First-principles data

Crystal	Space group	System	Theory	Result	lab value
tetragonal WO3	P4/nmm	-	HSE06	calculated smallest direct band-gap energy E_g,dir 1.74 eV	WO3 (P21/c): smallest direct gap 3.5 eV (direct optical gap, photoelectrochemical)
LiAsSeS	Cc	-	HSE06	calculated smallest direct band-gap energy E_g,dir 1.16 eV	-
Mg2Ga2O5	C2/m	-	r²SCAN	calculated smallest direct band-gap energy E_g,dir 2.96 eV	-
AcTeBr	Pmmn	-	HSE06	calculated smallest direct band-gap energy E_g,dir 2.83 eV	-
MgGeN2	I-42d	-	HSE06	calculated smallest direct band-gap energy E_g,dir 4.00 eV; crystallographic density D_x 4.44 g/cc; signed distance to the hull of all other phases (positive above) 29 meV/atom	MgGeN2 (Pna21): band gap 4.28 eV (film, optical transmittance), density 4.41 g/cm³ (X-ray density, X-ray powder diffraction)
Sn3O4	C2/m	-	HSE06	calculated smallest direct band-gap energy E_g,dir 2.58 eV	-
NaUTeO6	Cm	spin-paired calculation	r²SCAN	calculated smallest direct band-gap energy E_g,dir 1.42 eV	-
Hf3N4	R-3m	-	HSE06	calculated smallest direct band-gap energy E_g,dir 2.54 eV; calculated fundamental gap including spin–orbit effects 1.98 eV	Hf3N4 (I-43d): band gap 2.05 eV (soft X-ray absorption and emission spectroscopy), band gap 1.8 eV (at an unstated temperature, by x-ray absorption and emission)
PbGa2S4	I4	-	HSE06	calculated smallest direct band-gap energy E_g,dir 3.32 eV	PbGa2S4 (Fddd): smallest direct gap 2.91 eV (300 K, optical absorption)
Ba2Cu2HfSe5	C2/m	-	HSE06	calculated smallest direct band-gap energy E_g,dir 1.01 eV	-
BiSbTeS2	Pnma	-	HSE06	calculated smallest direct band-gap energy E_g,dir 1.72 eV	-
ZnBe2Se3	Imm2	-	HSE06	calculated smallest direct band-gap energy E_g,dir 3.57 eV; crystallographic density D_x 4.69 g/cc; signed distance to the hull of all other phases (positive above) 19 meV/atom	-